DFT results

* MgCdSSe (P3m1): GLLB-SC hole conductivity effective mass (directional harmonic mean) 0.564 m_0
* Ge4SSe3 (Pm), at 4 GPa: DFT-r2SCAN theoretical lowest direct band-gap energy E_dir 0.957 eV
* Ag2Hf3La2O10 (#139): MACE-MPA-0+D3(BJ) (machine-learned potential) ΔH_f -3.03 eV per atom
* CrMo2N4Nb (#164): DFT-PBE average volume per atom 9.9 Å³ per atom
* CdF4Pb (#123), ε = +3% along [110], all other strain components zero: GLLB-SC theoretical band gap E_g 5.16 eV
* 3R-tungsten disulfide: GW (G0W0@PBE) theoretical band gap E_g 1.28 eV; vs observed: optical gap = 2.07 eV (3R)
* ordered Hf0.5Zr0.5SiO4 (#21), uniaxially strained by +0.5% along [100]: DFT-PBE E(ε) − E(0) 0.158 meV per atom, tension-positive uniaxial stress 0.885 GPa
* Bi2Ga2InP (#119), uniaxially strained by +2% along [100]: SevenNet-0 (machine-learned potential) average volume per atom 30.3 Å³ per atom
* GeSc2SeTe3 (#44): PET-OMat-S (machine-learned potential) average volume per atom 28.2 Å³ per atom
* C2CuGaO6 (#148): MACE-MPA-0 (machine-learned potential) ΔH_f -1.39 eV per atom
* Cs2O (caesium oxide) (#62): DFT-r2SCAN theoretical lowest direct band-gap energy E_dir 2.168 eV; vs observed: Cs2O (R-3m): smallest direct gap = 2.2 eV (powder, 4.2 K, optical absorption)
* ordered MnGa0.5Al0.5Ge (#99): DFT-r2SCAN (remark: doubtful: it includes the strain energy of another functional's geometry) ΔH_f -0.14 eV per atom